DFT results

Ni₂Ti (Cmcm)
functional: HISS
remark: doubtful
lowest q = 0 optical phonon frequency ν_opt (minus sign if imaginary): 35.29 cm-1

HfZr2SiO8 (I-42m)
functional: r2SCAN
lowest q = 0 optical phonon frequency ν_opt (minus sign if imaginary): 129.9 cm-1
mean electronic dielectric constant ε_∞: 4.526
polarization-averaged long-wavelength refractive index: 2.127
n_e − n_o: -0.076

K₂PbS₃SeTh (Pm)
functional: PBEsol
lowest q = 0 optical phonon frequency ν_opt (minus sign if imaginary): 45.89 cm-1
mean electronic dielectric constant ε_∞: 5.802
polarization-averaged long-wavelength refractive index: 2.409

Sc4SnB2Se (P-6m2)
functional: MACE-MPA-0 (machine-learned potential)
lowest q = 0 optical phonon frequency ν_opt (minus sign if imaginary): 48.65 cm-1

Se₄Sn₃ (Pbam)
functional: PET-MAD-S 1.6 (machine-learned potential)
remark: doubtful: it relaxed to a cell whose proportions differ from the given one's by over 8%
lowest q = 0 optical phonon frequency ν_opt (minus sign if imaginary): 24.37 cm-1

Ni3In (Pm-3m)
functional: MACE-MPA-0 (machine-learned potential)
lowest q = 0 optical phonon frequency ν_opt (minus sign if imaginary): 119.7 cm-1

Al₉NbWZr (Fmm2)
functional: PET-OMAD-S (machine-learned potential)
lowest q = 0 optical phonon frequency ν_opt (minus sign if imaginary): 66.62 cm-1

MoS₃ (molybdenum trisulfide) (Imma), (001) plane strained biaxially by +2%, remaining dimensions unchanged
functional: HSE06
lowest q = 0 optical phonon frequency ν_opt (minus sign if imaginary): -283.1 cm-1

Ti3MoIr2 (Cmmm), +0.5% biaxial strain in the (001) plane
functional: r2SCAN
lowest q = 0 optical phonon frequency ν_opt (minus sign if imaginary): 110.4 cm-1

3R-tungsten disulfide (R3m), pressurized to 0.5 GPa
functional: rev-vdW-DF2
lowest q = 0 optical phonon frequency ν_opt (minus sign if imaginary): 292.1 cm-1
lattice thermal conductivity at 300 K, averaged over x, y and z: 120.8 W/m·K
300 K lattice thermal conductivity (LTC) transverse to the c axis: 179.2 W/m·K
κ_L,c(300 K): 3.995 W/m·K
direction-averaged lattice contribution to the thermal conductivity at 300 K with every element isotopically pure: 167.1 W/m·K
experiment: WS2 (P63/mmc) at ambient pressure: thermal conductivity 53 W/(m K) (bilayer), thermal conductivity 124 W/(m K) (in the basal plane, 295 K), thermal conductivity 2.9 W/(m K) (along c, 295 K, frequency-domain thermoreflectance)

PtSi₃Sr (I4mm)
functional: r2SCAN
lowest q = 0 optical phonon frequency ν_opt (minus sign if imaginary): 123.8 cm-1

AlHfInNb (P4mm)
functional: PBEsol
lowest q = 0 optical phonon frequency ν_opt (minus sign if imaginary): 92.80 cm-1
phonon-induced electrical resistivity parallel to the basal plane at 300 K: 17.57 μΩ·cm
ρ_ph(300 K) along c: 25.09 μΩ·cm
EPC constant λ: 0.276
electron mean free path (EMFP) at 300 K: 9.450 nm

Al5C3N (P63mc), -1.5% biaxial strain in the (10-10) plane
functional: PBEsol
lowest q = 0 optical phonon frequency ν_opt (minus sign if imaginary): 80.78 cm-1
mean electronic dielectric constant ε_∞: 7.217
polarization-averaged long-wavelength refractive index: 2.686

B₂PtRh (I4̄m2), pressurized to 4.5 GPa
functional: PET-MAD-S 1.6 (machine-learned potential)
lowest q = 0 optical phonon frequency ν_opt (minus sign if imaginary): 130.4 cm-1

CuHfZnZr (P4mm)
functional: PBEsol
lowest q = 0 optical phonon frequency ν_opt (minus sign if imaginary): 106.9 cm-1

Ga₃InP₃Sb (Pm)
functional: optPBE-vdW
lowest q = 0 optical phonon frequency ν_opt (minus sign if imaginary): 44.91 cm-1

La₂PtSe (P4/mmm)
functional: MACE-MPA-0 (machine-learned potential)
lowest q = 0 optical phonon frequency ν_opt (minus sign if imaginary): 53.30 cm-1

ordered Si₁.₅Sn₀.₅O₃ (R3̄m)
functional: PBEsol
lowest q = 0 optical phonon frequency ν_opt (minus sign if imaginary): 123.8 cm-1

GaH₄InNa₂ (Amm2), +0.8% axial strain in the [001] direction
functional: HSE06
lowest q = 0 optical phonon frequency ν_opt (minus sign if imaginary): -44.76 cm-1

ZrIrCuIn (F-43m)
functional: optB88-vdW
lowest q = 0 optical phonon frequency ν_opt (minus sign if imaginary): 95.64 cm-1

BMgRh₃ (Amm2)
functional: HSE06
lowest q = 0 optical phonon frequency ν_opt (minus sign if imaginary): 114.9 cm-1

Ag₄SbSn (P4/mmm)
functional: PET-OMat-S (machine-learned potential)
lowest q = 0 optical phonon frequency ν_opt (minus sign if imaginary): 44.43 cm-1

BiNa₂O₄Y (P2/m), pressurized to 5 GPa
functional: PBEsol
lowest q = 0 optical phonon frequency ν_opt (minus sign if imaginary): 76.87 cm-1
mean electronic dielectric constant ε_∞: 4.568
polarization-averaged long-wavelength refractive index: 2.137

MgHg4Se2Te3 (I-4m2)
functional: SevenNet-0 (machine-learned potential)
lowest q = 0 optical phonon frequency ν_opt (minus sign if imaginary): 13.47 cm-1

PbCdSn2Se4 (P2/m), +1.6% biaxial strain in the (001) plane, other dimensions held
functional: LDA
lowest q = 0 optical phonon frequency ν_opt (minus sign if imaginary): 28.36 cm-1

CoCuMg₂Zn₂ (C2/m)
functional: r2SCAN
lowest q = 0 optical phonon frequency ν_opt (minus sign if imaginary): 102.2 cm-1

Ni₆WZn (P4/mmm), (001) plane strained biaxially by +2%, remaining dimensions unchanged
functional: HSE06
lowest q = 0 optical phonon frequency ν_opt (minus sign if imaginary): 118.3 cm-1

SrZrN2 (P4/nmm), on the lattice of SrTiN2
functional: r2SCAN
lowest q = 0 optical phonon frequency ν_opt (minus sign if imaginary): 117.7 cm-1

MnAl (manganese aluminum) (Pm3̄m), biaxial ε_∥ = -0.8%, (110) plane
functional: r2SCAN
lowest q = 0 optical phonon frequency ν_opt (minus sign if imaginary): 307.4 cm-1

MgPb₅SSe₅ (P2/m), biaxial ε_∥ = +4.5%, (001) plane
functional: PET-OMat-S (machine-learned potential)
lowest q = 0 optical phonon frequency ν_opt (minus sign if imaginary): -37.47 cm-1

RuO₄ (ruthenium tetroxide) (I4̄2m), pressurized to 1.5 GPa
functional: HSE06+D3
lowest q = 0 optical phonon frequency ν_opt (minus sign if imaginary): 104.9 cm-1

InRh₂Sc (Fm3̄m)
functional: LDA
lowest q = 0 optical phonon frequency ν_opt (minus sign if imaginary): 171.2 cm-1